Calculated properties

r2SCAN run on GaCrO3 (space group R32, #155) finished: net magnetic moment μ = 0.00 Bohr magnetons per atom
the study of a defect (r²SCAN, against HSE06's band edges, with one trapped carrier's self-interaction removed) run on barium pentatitanate (space group P21/c, #14), Zn in an interstitial position finished: defect formation energy E_f (EF at midgap, most favorable chemical potentials) = -2.35 eV, interstitial formation energy at mid-gap (elemental reference) = -2.35 eV
r2SCAN run on CaB4O6F2 (space group P-1, #2) finished: crystal density = 2.36 g/cm3, E_compound − E_competing phases = 1 meV/atom, cohesive energy of the solid = 6.46 eV per atom
r²SCAN+rVV10 run on Zn3BeS4 (space group R3m) finished: calculated direct band gap = 3.16 eV
r2SCAN run on Rb3(O2)2F (space group Immm, #71) finished: E_form = -1.39 eV per atom
PBEsol run on BiSc2O2(001) (space group I4/mmm, #139) finished: WF = 5.17 eV
r2SCAN run on ZrNi5B2 (space group P21/m) finished: average surface energy of the equilibrium crystal shape = 2.268 J/m², area fraction of the dominant facet family in the Wulff shape = 17 %, flatness of the Wulff construction = 1.04, degree of elongation of the equilibrium particle shape = 1.04, sphericity (Wulff construction) = 0.97, 5 nm particle formation energy = -0.192 eV per atom
r²SCAN+rVV10 run on niobium phosphide (space group P-6m2, #187) finished: crystal density = 6.46 g/cm3, cohesive energy of the solid = 6.27 eV per atom, Fermi-level density of states = 0.185 per eV per atom [lab value: NbP (tetragonal, I41md): density 6.5 g/cm³ (298 K)]
r2SCAN run on ScGaO3 (space group C2/m, #12), neutral vacancy on the O sublattice finished: total magnetic moment change ΔM upon vacancy formation = 0.00 μ_B
RPBE run on aluminum arsenide(110) (remark: on (110), next to Al and As) finished: dissociative adsorption barrier of gas-phase H2 (RPBE) = 1.02 eV, transition-state energy ETS for dissociative adsorption of H2 with the RPBE functional = 1.02 eV, final-state energy EFS for H2 dissociation (adjacent fragments, RPBE) = 0.04 eV
r2SCAN run on CoTi4S8 (space group C2/m, #12) finished: E_form = -1.44 eV per atom
the study of a defect (r²SCAN, against HSE06's band edges) run on Ga3AlO6 (space group P-1, #2), Si in an interstitial position finished: defect formation energy E_f (EF at midgap, most favorable chemical potentials) = 1.90 eV, interstitial formation energy at mid-gap (elemental reference) = -0.50 eV
r²SCAN+rVV10 run on alpha-tin monosulfide, no spin finished: E_form = -0.52 eV per atom [lab value: SnS (Pnma): formation enthalpy -100 kJ/mol]
HSE06+D3 run on Bi2GeS4 (space group R-3m, #166) finished: calculated bandgap energy = 1.04 eV
PBEsol run on rock-salt BaO (space group Fm-3m), (100) surface finished: surface energy σ = 0.35 J/m²
HSE06 run on Cd24Be7CrSe32 (space group P-43m, #215) finished: calculated bandgap energy = 1.67 eV
PBEsol run on HfTi5C4 (space group C2/m, #12) finished: crystal density = 6.25 g/cm3, E_compound − E_competing phases = 94 meV/atom, Fermi-level density of states = 0.52 per eV per atom
r2SCAN run on Sc3ZrO6 (space group P21/m, #11) finished: compression modulus = 200 GPa
RPBE run on HfTiN2(10-14) (space group R-3m, #166) finished: DFT (RPBE) adsorption energy for O* = -0.85 eV, DFT (RPBE) adsorption energy for C* = 3.20 eV, ΔE_C* − ΔE_O* (RPBE) = 4.05 eV
r2SCAN run on Hf15TaC8N8(101) (space group P1, #1) finished: surface energy σ = 2.63 J/m²
r²SCAN+U run on LiNiSbO4 (space group P4122, #91) finished: crystal density = 5.35 g/cm3, E_compound − E_competing phases = -6 meV/atom
r²SCAN+rVV10 run on In7GaP8 (space group F-43m) finished: degree of elongation of the equilibrium particle shape = 1, flatness of the Wulff construction = 1, average surface energy of the equilibrium crystal shape = 0.86 J/m², 5 nm particle formation energy = -0.182 eV per atom, sphericity (Wulff construction) = 0.924
HSEsol run on LiCu11Nb4Te16 (space group I-42m, #121) finished: E_form = -0.42 eV per atom
r²SCAN+rVV10 run on USbAs (space group P4/nmm) finished: compression modulus = 82 GPa